Calculated properties

## cubic Ga4SbAs3 (P-43m)
GGA-PBE results
remark: doubtful; without LO-TO splitting
top optical phonon: 226 cm⁻¹

## hexagonal MoTiN2 (P-6m2)
GGA-PBEsol results
remark: without LO-TO splitting
top optical phonon: 615 cm⁻¹

## rhombohedral calcium titanium trioxide (CaTiO3) (R3m), constrained to the SrTiO3 lattice
GGA-PBEsol results
remark: without LO-TO splitting
top optical phonon: 598 cm⁻¹

## rhombohedral Ga4Al3P7 (R3m)
GFN1-xTB (tight binding) results
remark: without LO-TO splitting
top optical phonon: 404 cm⁻¹

## rhombohedral Pb5S2Se3 (R-3m)
PET-OMat-S (machine-learned potential) results
remark: without LO-TO splitting
top optical phonon: 215 cm⁻¹

## KSrCO3F (P-6m2), +4.5% uniaxial strain along [0001]
PBE+D3(BJ)-ATM results
remark: without LO-TO splitting
top optical phonon: 1406 cm⁻¹

## LiPtInGa (F-43m)
PET-OMAD-S (machine-learned potential) results
remark: without LO-TO splitting
top optical phonon: 318 cm⁻¹

## chalcopyrite magnesium silicon nitride, biaxially strained by -2.4% in the (001) plane
GGA-PBEsol results
remark: without LO-TO splitting
top optical phonon: 875 cm⁻¹
experiment: unstrained MgSiN2 (wurtzite-derived orthorhombic, Pna21): highest zone-centre phonon 1026 cm⁻¹ (powder, Raman)

## orthorhombic ZrNb2TaSi8 (C222)
PET-OMat-S (machine-learned potential) results
remark: without LO-TO splitting
top optical phonon: 411 cm⁻¹

## anti-Ruddlesden-Popper Ca4Sb2O (I4/mmm)
GGA-PBEsol results
remark: without LO-TO splitting
top optical phonon: 346 cm⁻¹

## PtNiCu2 (C2/m), at 1.5 GPa
EAM (force field) results
remark: without LO-TO splitting
top optical phonon: 290 cm⁻¹

## rhombohedral Al2AsSb (R3m), +2% strain applied along the [11-20] axis
GGA-PBE results
remark: without LO-TO splitting
top optical phonon: 344 cm⁻¹